{"compound": "(10-10) AlHfMo3O8 surface", "space_group": "#186", "method": "r2SCAN+U", "IP [eV]": 5.32}
{"compound": "Ta5VRe4", "space_group": "P4/mmm", "method": "phonons alone in PBEsol, at 300 K, with spin-orbit coupling", "electron-phonon resistivity at room temperature (SOC included) [uOhm cm]": 5.32, "electron mean free path at room temperature including spin-orbit coupling [nm]": 31.3}
{"compound": "NdCd3P3", "space_group": "#194", "method": "DFT-r2SCAN", "mass density [g/cc]": 5.70, "signed distance to the hull of all other phases (positive above) [meV per atom]": -14}
{"compound": "GaAl2As3", "space_group": "#9", "method": "DFT-HSE06", "theoretical min. direct gap [eV]": 2.32, "theoretical band gap with SOC [eV]": 1.98, "mass density [g/cc]": 4.20, "signed distance to the hull of all other phases (positive above) [meV per atom]": 3}
{"compound": "Pb2YAgTe4", "space_group": "#65", "method": "r2SCAN+rVV10", "incompressibility [GPa]": 47}
{"compound": "wurtzite BSb", "method": "DFT-r2SCAN", "E_f [eV atom⁻¹]": 0.31}
{"compound": "(20-21) PtGa surface", "space_group": "#191", "method": "DFT-r2SCAN", "specific surface energy [J m⁻²]": 1.28}
{"compound": "LuBi3O6", "space_group": "#14", "method": "DFT-r2SCAN", "incompressibility [GPa]": 118}
{"compound": "LiBa3Nb2O5(BO3)2F", "space_group": "#38", "method": "DFT-PBEsol", "high-frequency dielectric constant ε_∞": 4.10, "lowest optical phonon frequency at Γ [cm-1]": 50, "ω_max(Γ) with LO–TO splitting [cm-1]": 1399, "Δn(0)": 5.43, "frequency of the softest polar mode [cm-1]": 67}
{"compound": "Cu6Zn6Ge", "space_group": "#139", "method": "r2SCAN, from the Fermi surface", "⟨ħω_p⟩ [eV]": 7.46}
{"compound": "Y4GeSi3O14", "space_group": "#6", "system": "temperature: 300", "method": "Boltzmann equation in r2SCAN", "r2SCAN direction-averaged lattice thermal conductivity κ_L at room temperature [W/mK]": 6.6, "lattice thermal conductivity along the least conductive direction at room temperature (BTE, r2SCAN) [W/mK]": 6.28, "κ_L anisotropy (max/min) at room temperature from the r²SCAN phonon BTE": 1.12, "mean ratio of phonon line width to phonon frequency at room temperature (DFT-BTE, r2SCAN) [%]": 1.65, "proportion of κ_L due to wave-like phonon tunnelling at room temperature (Boltzmann equation, r2SCAN) [%]": 5.30}
{"compound": "(NO)2(B2F7)(BF4)", "space_group": "#5", "method": "r2SCAN+rVV10", "theoretical bandgap [eV]": 3.65}
{"compound": "ZnBe2O3", "space_group": "#119", "method": "DD-RSH-CAM with spin-orbit coupling", "theoretical bandgap [eV]": 6.88}
{"compound": "(010) RuSb2S surface", "space_group": "#14", "method": "DFT-r2SCAN", "specific surface energy [J m⁻²]": 0.61}
{"compound": "InWO4", "space_group": "#62", "system": "start: r²SCAN", "method": "G₀W₀@r2SCAN", "minimum direct gap from r²SCAN-based G₀W₀ [eV]": 5.39, "r2SCAN-based G0W0 direct–fundamental gap difference [eV]": 0.10}
{"compound": "Ce2CdN2Se2", "space_group": "#137", "method": "DFT-HSE06", "mean atomic volume [Å³/atom]": 20.6}
{"compound": "V5WSi2", "space_group": "#115", "method": "anisotropic Eliashberg theory in r2SCAN", "anisotropic Migdal–Eliashberg critical temperature T_c calculated with r²SCAN [K]": 19.4}
{"compound": "W2RhPt3", "space_group": "#25", "system": "spin-orbit: if heavy", "method": "the bands' velocities (r2SCAN, with PBEsol's spin-orbit correction)", "plasma frequency ω_p (r²SCAN, with any spin-orbit correction) [eV]": 5.89}
{"compound": "Hf2TaPt6", "space_group": "P4/mmm", "method": "DFT-r2SCAN", "total magnetic moment per atom [μB/atom]": 0.00}
{"compound": "Mn2SnO6", "space_group": "#162", "method": "r2SCAN+U", "E_f [eV atom⁻¹]": -1.88}
{"compound": "BeAlB4", "space_group": "#191", "method": "DFT-r2SCAN", "E_f [eV atom⁻¹]": 0.01}
{"compound": "WTe2", "space_group": "#194", "system": "carriers: holes", "method": "full matrix elements in PBEsol, on HSE06's bands", "full-matrix-element hole mobility [cm²/(V s)]": 280}
{"compound": "GaAl3O6", "space_group": "#8", "method": "DFT-HSE06", "theoretical bandgap [eV]": 5.73, "experimental value": "GaAl3O6 (alloy, R-3c): band gap 7.88 eV (film, XPS energy-loss onset)"}
{"compound": "Ba2SrAu2Al2O5", "space_group": "#1", "method": "G0W0 with spin-orbit coupling", "theoretical bandgap [eV]": 3.11}